Calculated properties

At the HSE06+D3 level, C2H7N3S2 (P-1, no. 2) shows a density ρ of 1.644 g/cm3, a mean NN distance of 1.187 Å, a unit-cell parameter a of 4.589 Å, a lattice constant b of 6.955 Å, a unit cell dimension c of 8.893 Å and a mean first-shell distance at the S site of 1.686 Å.
According to rVV10, C20H10N2 (P-1) (at 6 GPa) (remark: doubtful: the cell isn't fully relaxed) has a harmonic average of the effective mass of holes over crystal directions of 2.264 mₑ.
At the r2SCAN level, Co7Al2 (P-3m1) (spins ferromagnetic) (remark: doubtful: it includes the strain energy of another functional's geometry) shows a formation enthalpy of -0.20 eV per atom.
According to r2SCAN+D3(BJ), C26H18Se2 (P-1, no. 2) (remark: doubtful: the cell isn't fully relaxed) has an average volume per atom of 10.4 Å³/atom. In experiments on it, the volume is 11.06 Å³/atom (292 K, diffraction).
According to HSE06+D3, silicon diselenide (Ibam, no. 72) (+0.75% uniaxial strain along [100]) has a computed energy band gap of 2.95 eV. Measurements on unstrained SiSe2 (phase not stated) find a band gap of 2.4 eV.
At the PBEsol level, SrP2PtO6 (R-3m, no. 166) shows a minimum optical phonon frequency ω_min at the Γ point (imaginary modes negative) of 24.47 cm-1, a reflectance (589 nm) of 16.29 %, an optical constant n at 589 nm of 2.318, a 589 nm extinction coefficient of 0.258, an optical constant n at 193 nm of 1.945 and a 193 nm extinction coefficient of 0.886.
At the PBEsol level, MnPtPd2 intermetallic (P4/mmm, no. 123) shows an orbital magnetic moment μ_L of the most magnetic species of 0.043 μB, a ν (Hill average) of 0.324, a speed of sound (longitudinal, polycrystalline) of 4.814 km s⁻¹, a transverse elastic wave velocity in the polycrystal of 2.456 km s⁻¹ and a Debye temperature (elastic) of 337.5 K.
According to LDA, Fe9Co2Pd intermetallic (P4/mmm, no. 123) has an average volume per atom of 11.0 Å³/atom.
At the optPBE-vdW level, InAl2B2Sb4P (Imm2, no. 44) (on the lattice of InAl2B2Sb4As) shows a computed lowest direct bandgap of 0.664 eV.
According to GAM, AgInGeSe4 (I-4, no. 82) has a CBM effective mass of 0.15 mₑ.
At the PET-OMat-S (machine-learned potential) level, In5AlAs4Sb2 (Pmm2, no. 25) shows a minimum optical phonon frequency ω_min at the Γ point (imaginary modes negative) of 36.16 cm-1.
At the PBEsol level, the sodium gold cobalt oxide Na2AuCoO4 (Pm, no. 6) (-1% biaxial strain in the (100) plane) shows an average volume per atom of 13.7 Å³/atom.
According to rVV10, C40H60N2O6 (P-1, no. 2) has a lattice constant b of 10.66 Å, a unit cell dimension c of 16.45 Å, a density ρ of 1.292 g/cm3, a mean NN distance of 1.129 Å, a minimum first-shell coordination distance d_min of N of 1.368 Å and a longest N bond length in the first coordination shell of 1.476 Å. When it is measured, a = 5.097, b = 10.746, c = 16.604 Å (single crystal, 120 K, single-crystal X-ray diffraction, on the paper's own axes).
According to r2SCAN, Ag2MgSnSe2Te2 (C2, no. 5) has an average volume per atom of 30.3 Å³/atom.
According to r2SCAN-L, TaVSi2As2 (P4mm, no. 99) (+3.6% biaxial strain in the (110) plane) has a density of states N(E) averaged over approximately E_F ± 0.2 eV of 0.276 states/eV per atom.
According to LAK, L10-ordered PdFe (remark: not the ground state) has a magnetic moment of 0.00 Bohr magnetons per atom. In the lab, Fe0.5Pd0.5 (alloy, Fm-3m) shows a saturation moment per atom of 1.604 μB.